Crystal; Space group; System; Theory; Remark; Result; measured
CaAgCuSi₂; I4̄m2, no. 119; -; AM05; -; lowest optical phonon at the zone centre (negative if imaginary) 108.8 cm⁻¹; -
B20 RuGe; P213; -; LDA; -; lowest optical phonon at the zone centre (negative if imaginary) 118.3 cm⁻¹; -
chalcostibite CuSbS2; Pnma; at 8 GPa; PBEsol; -; "lowest optical phonon at the zone centre (negative if imaginary) 21.19 cm⁻¹; mean lattice thermal conductivity at 300 K 4.058 W/(m K); mean lattice thermal conductivity at 300 K with a single isotope of each element 4.077 W/(m K)"; CuSbS2 (Pnma) at ambient pressure: thermal conductivity 1.5 W/(m K) (300 K)
WSCl4; P-1; at 0.5 GPa; r²SCAN+D3(BJ); -; lowest optical phonon at the zone centre (negative if imaginary) 47.79 cm⁻¹; -
Mn2Pb3Se2Te3; R3m; -; SevenNet-l3i5 (machine-learned potential); not the ground state; lowest optical phonon at the zone centre (negative if imaginary) 29.75 cm⁻¹; -
KTaAs₂; I4̄2d, no. 122; -; PBEsol; -; lowest optical phonon at the zone centre (negative if imaginary) 15.10 cm⁻¹; -
Zn2Y2Cu2As3P; Cm; -1% biaxial strain in the (001) plane; PBEsol; -; lowest optical phonon at the zone centre (negative if imaginary) 66.14 cm⁻¹; -
Ba₂Cd₂As₂O; I4/mmm, no. 139; fixed Ba₂Mg₂As₂O cell; HSE06; -; lowest optical phonon at the zone centre (negative if imaginary) 49.98 cm⁻¹; -